Computed values

PBE predicts that CrNbCSi (R3m) (-2.4% biaxial strain in the (0001) plane) has a net magnetic moment μ of 0.12 μB/atom.

PET-OMat-S (machine-learned potential) gives PdNi3Ge2Si2 (Pm) (-1% biaxial strain in the (001) plane) an E(ε) − E(0) of 1.697 meV/atom and a mean in-plane normal stress in the tension-positive convention of -2.029 GPa.

GFN1-xTB (tight binding) gives In5P4Sb (R3m) (+1% biaxial strain in the (11-20) plane) a volume per atom of 28.1 Å³/atom.

r²SCAN predicts that Co3PtSi4 (R3) (+3.6% shear strain between [0001] and [1-100]) has a DOS within ~0.2 eV of EF of 0.416 states/eV per atom.

LDA predicts that LiNbO3 (R3m) has a volume per atom of 12.0 Å³/atom. Experiment gives LiNbO3 (R3c) a volume of 10.63 Å³/atom (293 K, diffraction).

PBEsol predicts that AuCu5I6 (P3m1) has a me* of 0.13 m0.

PBE+D3(BJ) gives Hf2ZrTiS8 (P2/m) (remark: doubtful) a me* of 0.64 m0.

PET-OMat-S (machine-learned potential) predicts that Fe2CoPt (Pmmm) (remark: doubtful: it relaxed to a cell whose proportions differ from the given one's by over 8%) has a volume per atom of 12.7 Å³/atom.

HSE06@PBE gives a 2D sheet of MoSTe (+2% biaxial strain in its plane) a computed band gap Eg of 1.24 eV.

PBE gives MgFePd (Imma) an E_form of -0.20 eV per atom.

WC gives TlGeBrI2 (Cm) a reciprocal of the direction-averaged inverse hole effective mass of 0.216 m0.

PBEsol+D3 gives InAl2P3 (P3m1) a me* of 0.33 m0.

HSEsol predicts that Mg4CdO5 (I4/m) (on the lattice of Mg4ZnO5) has a computed band gap Eg of 4.15 eV.

PBE predicts that double perovskite Ba2YNbO6 (+0.75% biaxial strain in the (110) plane) (remark: without LO-TO splitting) has an ω_max(Γ) of 765 cm⁻¹. In experiments on unstrained Ba2YNbO6 (Fm-3m), the highest zone-centre phonon is 806 cm⁻¹ (powder, Raman).

PBEsol gives BaSrSi4 (P2/m) a DOS within ~0.2 eV of EF of 0.280 states/eV per atom.

PBEsol predicts that fcc Ir (Fm-3m) has an a of 3.833 Å, a ρ_calc of 22.66 g/cm^3, a mean distance to the closest neighbouring atom of 2.711 Å and a minimum nearest-neighbour distance for Ir of 2.711 Å. Experimentally, it has a = 3.839 Å (fcc, synthetic) and a density of 22.42 g/cm³ (fcc, 293 K).

LDA gives HfZrN2 (P3m1) (remark: doubtful: it includes the strain energy of another functional's geometry) a ΔE relative to the P-6m2 ordered structure (17% unlike pairs) of -0.872 meV/atom.

GFN1-xTB (tight binding) predicts that cubic Ti2C (+0.5% biaxial strain in the (001) plane) has an E(ε) − E(0) of 0.767 meV/atom and a mean in-plane normal stress in the tension-positive convention of 1.461 GPa.

LDA gives rutile TiO2 (P42/mnm) (+2% uniaxial strain along [100], other dimensions held) a computed band gap Eg of 1.85 eV. Measurements on unstrained TiO2 (rutile, P42/mnm) find a band gap of 3.0 eV (direct).

PBE0 gives CdSnF6 (R-3) (+3% biaxial strain in the (0001) plane) a computed band gap Eg of 6.67 eV.

HSE06 predicts that SC16 AlAs has a computed minimum direct energy gap of 1.018 eV. In experiments on AlAs (zinc blende, F-43m), the smallest direct gap is 2.9 eV (photoresponse of surface barrier contact).

LDA gives a sheet of Bi2Sb2Te3Se3 (-1.6% biaxial strain in its plane) an IP of 5.20 eV.

PBEsol gives ZnZrO3 (R3c) an E_form of -2.62 eV per atom.

LDA predicts that MgGeO3 (I4/mcm) has a computed minimum direct energy gap of 1.962 eV. Experiment gives MgGeO3 (Pbca) an optical gap of 5.68 eV (polycrystal, 295 K, diffuse reflectance).